Calculated properties

Q: What does r²SCAN give for Hf<sub>3</sub>TaNi<sub>2</sub> (Fmm2, orthorhombic)?
A: The λ is 0.471 and the mean free path of electrons at 300 K is 2.554 nm.

Task: estimate the r²SCAN result for GeSi<sub>2</sub> (P-3m1, trigonal) (-1.5% biaxial strain in the (0001) plane).
Answer: volume per atom 20.4 Å³/atom

Q: What does SevenNet-0 (machine-learned potential) give for Ni<sub>3</sub>In<sub>2</sub>Ge (P6/mmm, hexagonal)?
A: The heat of formation is -0.19 eV per atom.

Q: What does HSE06 give for NiAs-type scandium monotelluride (-1% uniaxial strain along [1-100])?
A: The lowest zone-centre optic mode frequency (negative when imaginary) is 121.9 cm⁻¹.

Task: estimate the HSEsol result for Co<sub>4</sub>NbV<sub>3</sub> (I4/mmm, tetragonal).
Answer: lowest zone-centre optic mode frequency (negative when imaginary) 77.48 cm⁻¹

Q: What does HSE06 give for Cs2Ag2HfSeS3 (P1)?
A: The heat of formation is -1.18 eV per atom.

Q: What does PBEsol give for PtNi<sub>5</sub> (P4/mmm, tetragonal) (remark: without LO-TO splitting)?
A: The maximum zone-center phonon frequency (no LO-TO splitting) is 283 cm⁻¹.

Task: estimate the PET-OMat-S (machine-learned potential) result for W<sub>2</sub>Mo<sub>2</sub>Si<sub>7</sub>Ge (I4mm, tetragonal).
Answer: K<sub>0</sub> 203 GPa

Task: estimate the HSE06 result for Zn<sub>4</sub>Si<sub>3</sub>GeN<sub>8</sub> (P1, triclinic).
Answer: calculated bandgap energy 4.57 eV

Q: What does PBEsol give for Ta<sub>3</sub>Co (P4/mmm, tetragonal)?
A: The elastic-constant Debye temperature T<sub>D</sub> is 259.4 K.

Q: What does PBEsol give for Ca4Cu4SbAs3 (I4mm)?
A: The heat of formation is -0.72 eV per atom.

Q: What does PBEsol give for Si (Ia-3) (+1.5% biaxial strain in the (110) plane)?
A: The volume per atom is 18.4 Å³/atom.
As measured, unstrained Si (Ia-3) has a volume of 18.26 Å³/atom (diffraction).

Q: What does r²SCAN give for Zn4Sn3GeN8 (P1)?
A: The heat of formation is -0.14 eV per atom.

Q: What does WC give for Co<sub>2</sub>PtNiAl<sub>2</sub> (P4mm, tetragonal)?
A: The density of states within about 0.2 eV of the Fermi energy is 0.811 states/eV per atom, the spin polarization near E<sub>F</sub> is -41.12 % and the maximum local spin moment is 1.313 μ_B.

Task: estimate the LDA result for ScInN<sub>2</sub> (R-3m, rhombohedral).
Answer: heat of formation -1.14 eV per atom

Task: estimate the Stillinger-Weber (force field) result for CdZn<sub>5</sub>S<sub>3</sub>Se<sub>3</sub> (P3m1, trigonal).
Answer: K<sub>0</sub> 74 GPa

Task: estimate the rev-vdW-DF2 result for HfTiPd<sub>2</sub>W<sub>2</sub> (Imm2, orthorhombic) (+1.5% uniaxial strain along [010]).
Answer: volume per atom 17.0 Å³/atom

Q: What does HSE06 give for HfNbN<sub>2</sub> (P-6m2, hexagonal) (3 + 3 superlattice)?
A: The density of states within about 0.4 eV of the Fermi energy is 0.236 states/eV per atom.

Task: estimate the SOGGA result for MoRhCu<sub>4</sub> (F-43m, cubic).
Answer: heat of formation 0.11 eV per atom

Q: What does HSE12s give for MgHfPtZn (F-43m, cubic) (-1.5% biaxial strain in the (001) plane)?
A: The volume per atom is 16.9 Å³/atom.

Task: estimate the r²SCAN result for Ga<sub>2</sub>Al<sub>3</sub>N<sub>3</sub>P<sub>2</sub> (R3m, rhombohedral).
Answer: density of states within about 0.2 eV of the Fermi energy 0.051 states/eV per atom

Task: estimate the SevenNet-0 (machine-learned potential) result for Y<sub>4</sub>GaN<sub>5</sub> (Immm, orthorhombic) (on the lattice of Sc4GaN5) (remark: without LO-TO splitting).
Answer: maximum zone-center phonon frequency (no LO-TO splitting) 724 cm⁻¹

Task: estimate the r²SCAN result for Sr<sub>4</sub>Se<sub>3</sub>Te (I4/mmm, tetragonal).
Answer: volume per atom 32.6 Å³/atom

Task: estimate the PBEsol result for CdInPSe (R3m, rhombohedral) (-1.5% uniaxial strain along [0001]).
Answer: calculated bandgap energy 0.44 eV

Q: What does PBEsol give for In2SbBi (I-42d)?
A: The volume per atom is 36.2 Å³/atom.

Task: estimate the PBEsol result for Ru<sub>2</sub>Cu<sub>3</sub> (I4/mmm, tetragonal).
Answer: K<sub>0</sub> 225 GPa

Task: estimate the r²SCAN result for SiGe (P-6m2, hexagonal).
Answer: K<sub>0</sub> 85 GPa

Task: estimate the PBEsol result for Au2AgNiIn2 (C2).
Answer: lowest zone-centre optic mode frequency (negative when imaginary) 29.27 cm⁻¹

Q: What does r²SCAN give for MgZn<sub>3</sub>S<sub>2</sub>Se<sub>2</sub> (R3m, rhombohedral) (remark: without LO-TO splitting)?
A: The maximum zone-center phonon frequency (no LO-TO splitting) is 333 cm⁻¹.

Q: What does r2SCAN-L give for Ga<sub>2</sub>Al<sub>2</sub>BP<sub>5</sub> (R3m, rhombohedral)?
A: The heat of formation is -0.43 eV per atom.

Q: What does GFN1-xTB (tight binding) give for WZrS<sub>2</sub>Se<sub>2</sub> (P3m1, trigonal) (remark: doubtful: it relaxed to a cell whose proportions differ from the given one's by over 8%)?
A: The calculated bandgap energy is 0.03 eV.

Q: What does r²SCAN give for Ta<sub>2</sub>WAl (P4/mmm, tetragonal)?
A: The calculated density is 14.17 g cm⁻³, the nearest-neighbor distance averaged over all atoms is 2.794 Å, the unit-cell parameter a is 3.334 Å, the c-axis lattice parameter is 6.039 Å and the mean distance between the aluminum site and the 8 closest atoms is 2.811 Å.